Computed values

According to DFT-PBEsol, a sheet of SnHfS4 (remark: doubtful: the gap is so narrow that the bands may be inverted) has a harmonic mean of the directional hole effective masses of 0.294 m_0.

According to DFT-PBE, W3Ag (P2/m) has a volume of 16.4 Å³/atom.

At the DFT-PBEsol level, δ-hafnium nitride (pressurized to 3 GPa) shows a DOS near EF (about ±0.2 eV) of 0.297 states/eV per atom, an average Fermi velocity of 11.14 10⁵ m/s, a direction-averaged Drude plasma frequency of 9.419 eV and a product of resistivity and electron mean free path, averaged over directions of 6.447 10⁻¹⁶ Ω m². Experimentally, HfN (Fm-3m) has a plasma energy of 8.01 eV (film, 295 K, Drude-Lorentz fit to published optical spectra).

According to MS2, rhombohedral bismuth (remark: doubtful: the k-mesh, or the interpolation on it, may be too coarse) has a DOS near EF (about ±0.4 eV) of 0.216 states/eV per atom.

At the r²SCAN+rVV10 level, AuCu2Sn (Amm2) shows a DOS near EF (about ±0.2 eV) of 0.271 states/eV per atom.

According to DFT (LDA), V2Ag4GaSi (R-3m) has a magnetization M of 0.58 μB/atom.

According to AM05, AlCu (Pm-3m) (pressurized to 4 GPa) has a volume of 12.6 Å³/atom. As measured, AlCu (C2/m) at ambient pressure has a volume of 14.03 Å³/atom (diffraction).

According to SevenNet-0 (machine-learned potential), As2Ga2In3P3 (R3m) (pressurized to 2 GPa) has a lowest zone-center optical phonon frequency (negative if imaginary) of 35.62 1/cm.

According to DFT-PBE, AgLaO7Ta2 (I-4m2) (+2% strain applied along the [110] axis) has a lattice parameter a of 3.947 Å, a c of 21.54 Å, a theoretical density of 7.135 g/cm^3, a nearest-neighbor distance averaged over all atoms of 2.055 Å, a shortest O–X distance (X in the first shell) of 1.811 Å and a distance from oxygen to the furthest atom in its first coordination sphere of 2.238 Å.

According to HSE06@PBE, zinc metasilicate (C2/m) (-2.25% strain applied along the [010] axis) has a computed Eg^dir of 4.766 eV.

According to DFT-PBEsol, MgZr3 (Pm-3m) has a theoretical density of 5.731 g/cm^3, a nearest-neighbor distance averaged over all atoms of 3.125 Å, a lattice parameter a of 4.420 Å and a Zr-site bond length averaged over the 12 nearest neighbours of 3.125 Å.

According to DFT-PBE, fcc titanium ((110) in-plane biaxial strain of -3%) has a DOS near EF (about ±0.2 eV) of 1.664 states/eV per atom, an average Fermi velocity of 3.474 10⁵ m/s, a strain energy per atom of 19.31 meV atom⁻¹ and an average in-plane normal stress (+ tensile, − compressive) of -5.351 GPa.

According to DFT-r2SCAN, a two-dimensional crystal of S2Se2SnTi has a formation energy from the elements of -0.85 eV/atom.

According to DFT-PBEsol, PbSSnTe (R3m) ((0001) in-plane biaxial strain of -1.2%) has a strain component in the direction normal to (0001) of 1.362 %.

At the MACE-MPA-0+D3(BJ) (machine-learned potential) level, O2SbTl (P4mm) ((001) in-plane biaxial strain of -0.75%) shows a volume of 19.7 Å³/atom.

According to DFT-PBEsol, InO4ScZn (R3m) has an effective mass of electrons of 0.26 m_0.

According to AM05, Cu2NbSbO6 (R-3) has a computed Eg^dir of 0.475 eV.

At the SevenNet-0 (machine-learned potential) level, GeNi2Pt2Si3 (Pm) ((001) in-plane biaxial strain of -0.8%) shows a strain energy per atom of 0.902 meV atom⁻¹ and an average in-plane normal stress (+ tensile, − compressive) of -1.280 GPa.

At the SevenNet-0 (machine-learned potential) level, Co2InSb (P-6m2) (remark: doubtful: it relaxed to a cell whose proportions differ from the given one's by over 8%) shows a second-order elastic constant C44 of 58.01 GPa, a polycrystalline Poisson's ratio ν (Hill average) of 0.373, a polycrystalline longitudinal sound velocity of 4.354 km/s, an aggregate shear-wave velocity VS of 1.960 km/s and a θD from elastic constants of 254.9 K.

According to HSE06@PBE, lanthanum yttrium oxide (P3m1) (+1% strain applied along the [11-20] axis) has a computed Eg^dir of 6.307 eV.

At the PW91 level, zinc arsenide (Pn-3m) (pressurized to 4 GPa) (remark: doubtful) shows a DOS near EF (about ±0.2 eV) of 0.140 states/eV per atom.

At the GW (G0W0 from LDA) level, wurtzite BeO (P63mc) (-0.8% uniaxial strain along [0001]) shows a computed Eg^dir of 10.73 eV. Experiment gives unstrained BeO (wurtzite, P63mc) a band gap of 10.6 eV.

According to DFT-PBEsol, HfMoO8Ti2 (Cmmm) has a magnetization M of 0.17 μB/atom.

According to DFT-PBEsol, AgFe5Ni4Pt2 (Pmm2) (+2.25% [010]/[001] shear strain) has a DOS near EF (about ±0.4 eV) of 0.862 states/eV per atom, a spin polarization near EF of -46.59 %, a highest spin magnetic moment among all atomic sites of 2.801 μB, a strain energy per atom of 2.697 meV atom⁻¹ and a shearing stress (τ) of 3.090 GPa.

At the DFT-PBE level, CdIn (P-6m2) shows a lowest zone-center optical phonon frequency (negative if imaginary) of 24.16 1/cm.

At the DFT-PBE level, monoclinic AlGaO3 ((010) in-plane biaxial strain of +1.2%) (remark: without LO-TO splitting) shows a maximum zone-center phonon frequency (no LO-TO splitting) of 740 1/cm.

According to DFT-PBEsol, BeCd3S2Se2 (P3m1) has a bulk elastic modulus of 60 GPa.

According to Tersoff (force field), GeSi (Cm) has an E − E(Pmma ordering) of -0.241 meV atom⁻¹.

According to rev-vdW-DF2, Au2InPdSn4 (P2/m) has a volume of 24.9 Å³/atom.

According to DFT-r2SCAN, Li3VO4 (Pmn21) (-1.6% uniaxial strain along [010]) has a computed Eg^dir of 4.408 eV. Measurements on unstrained Li3VO4 (Pmn21) find an optical gap of 3.87 eV (single crystal, UV-visible transmission edge).

According to PBE+U, Ba2Cd3EuO6 (P6322) has a formation energy from the elements of -2.07 eV/atom.

At the rev-vdW-DF2+U level, Al2O6SrZr (R32) (remark: doubtful) shows a harmonic mean of the directional hole effective masses of 1.984 m_0.